First-principles data

## In5GaN6 in P3m1, no. 156, +3% biaxial strain in the (11-20) plane
PET-MAD-S 1.6 (machine-learned potential) results
cell volume per atom: 15.4 Å3/atom

## Zn2SnSe2Te in P3m1, no. 156
DFT (LDA) results
remark: doubtful: it relaxed to a cell whose proportions differ from the given one's by over 8%
cell volume per atom: 21.7 Å3/atom

## Ni4Ag5Sn3 in P3m1
SevenNet-0 (machine-learned potential) results
cell volume per atom: 16.6 Å3/atom

## titanium(III) oxide in R-3m, no. 166, at 6 GPa
PBE+U results
cell volume per atom: 17.5 Å3/atom
experiment: Ti2O3 (R-3c) at ambient pressure: volume 10.44 Å³/atom (diffraction)

## K2SnAs2 in Ibam
PET-MAD-S 1.6 (machine-learned potential) results
cell volume per atom: 34.1 Å3/atom

## ordered Ta0.125Nb0.875N in Pmm2, no. 25, +1.5% uniaxial strain along [010]
DFT-r2SCAN results
cell volume per atom: 10.8 Å3/atom

## Cr3WO8 in Pm, no. 6
MACE-MPA-0 (machine-learned potential) results
cell volume per atom: 11.5 Å3/atom

## FePd in R-3m
DFT-r2SCAN results
cell volume per atom: 13.8 Å3/atom

## SnGeSiS6 in Cc, -3% biaxial strain in the (001) plane
DFT-PBE results
cell volume per atom: 24.8 Å3/atom

## ordered HgSe0.5Te0.5 in R3m, no. 160
CHGNet 0.3.0 (machine-learned potential) results
cell volume per atom: 33.7 Å3/atom

## 10H-silicon carbide in P3m1, no. 156
GFN1-xTB (tight binding) results
cell volume per atom: 11.3 Å3/atom
experiment: volume 10.34 Å³/atom (diffraction)

## SnPb4S4Se in R3m, no. 160, -1.6% biaxial strain in the (11-20) plane
DFT-PBE results
cell volume per atom: 26.7 Å3/atom

## NiFe in R-3m
DFT-PBEsol results
cell volume per atom: 10.8 Å3/atom
experiment: NiFe (P4/mmm): volume 11.49 Å³/atom (diffraction)

## WVN2 in Pmm2, no. 25
DFT-r2SCAN results
cell volume per atom: 9.4 Å3/atom

## SrGeS3 in R3m, no. 160
rev-vdW-DF2 results
cell volume per atom: 22.2 Å3/atom

## WZrO5 in Amm2, no. 38
SevenNet-0 (machine-learned potential) results
cell volume per atom: 14.9 Å3/atom

## Pd4GeSi3 in Pm
DFT-PBEsol results
cell volume per atom: 14.9 Å3/atom

## bismuth oxide in Fd-3m, no. 227, +1% biaxial strain in the (111) plane
rev-vdW-DF2 results
cell volume per atom: 18.0 Å3/atom
experiment: unstrained Bi2O3 (P-421c): volume 16.91 Å³/atom (diffraction)

## CoPtFe2 in I4/mmm, no. 139
EAM (force field) results
cell volume per atom: 11.9 Å3/atom

## ordered Ga0.5Al0.5P in R3m, no. 160, -3% biaxial strain in the (0001) plane
GFN1-xTB (tight binding) results
cell volume per atom: 22.0 Å3/atom

## GeWO5 in I4mm, at 6 GPa
DFT-PBEsol results
cell volume per atom: 15.4 Å3/atom

## ZrAl2BaO6 in P4/mmm, no. 123, at 5 GPa
DFT-PBE results
cell volume per atom: 10.5 Å3/atom

## α-quartz germanium dioxide
PBE+D3(BJ) results
cell volume per atom: 13.5 Å3/atom
experiment: volume 13.54 Å³/atom (298 K, diffraction)

## InTe in Pnnm
DFT-PBEsol results
cell volume per atom: 29.7 Å3/atom
experiment: InTe (Fm-3m): volume 29.22 Å³/atom (diffraction)

## Cs2LiSbCl6 in I4/mmm
PET-OMat-S+D3(BJ) (machine-learned potential) results
cell volume per atom: 28.7 Å3/atom

## Mn3LiCsO6 in C2, no. 5
SevenNet-0+D3(BJ) (machine-learned potential) results
cell volume per atom: 13.6 Å3/atom

## ordered ZnS0.5Se0.5 in P3m1, no. 156
MACE-MPA-0 (machine-learned potential) results
cell volume per atom: 22.0 Å3/atom

## SnGa2Ti2Ge in P4mm, no. 99
SevenNet-l3i5 (machine-learned potential) results
cell volume per atom: 18.0 Å3/atom

## TiRbSSe in Pmm2, no. 25
DFT (LDA) results
cell volume per atom: 29.7 Å3/atom

## ordered Ta0.5Nb0.5As in Imm2, no. 44
DFT-r2SCAN results
cell volume per atom: 17.5 Å3/atom

## iron(III) tantalate in F222, no. 22
MACE-MPA-0 (machine-learned potential) results
cell volume per atom: 12.9 Å3/atom

## GeSi2N4 in Pm, no. 6, at 5 GPa
GFN1-xTB (tight binding) results
cell volume per atom: 11.5 Å3/atom